{"compound": "C1 N6 O1", "space_group": "No. 62", "method": "r²SCAN+D3(BJ)", "volume [Å³ per atom]": 13.1, "observed": "volume = 13.58 Å³/atom (150 K, diffraction)"}
{"compound": "Ba1 Ca1 Ir1 La2", "space_group": "No. 123", "method": "PET-OMAD-S (machine-learned potential)", "elastic constant C44 [GPa]": 11.73, "Poisson's ratio (Voigt–Reuss–Hill average)": 0.280, "aggregate compressional wave velocity V_P [km/s]": 3.217, "S-wave velocity of the polycrystalline material [km/s]": 1.779, "Debye characteristic temperature from elastic data [K]": 177.6}
{"compound": "AgTlTe", "space_group": "P4/nmm", "method": "r²SCAN", "volume [Å³ per atom]": 29.7, "observed": "AgTlTe (Pnma): volume = 27.63 Å³/atom (diffraction)"}
{"compound": "L12 TiPd3", "system": "+1.5% uniaxial strain along [111]", "method": "PBEsol", "remark": "without LO-TO splitting", "highest-frequency Γ mode without LO–TO splitting [cm-1]": 225}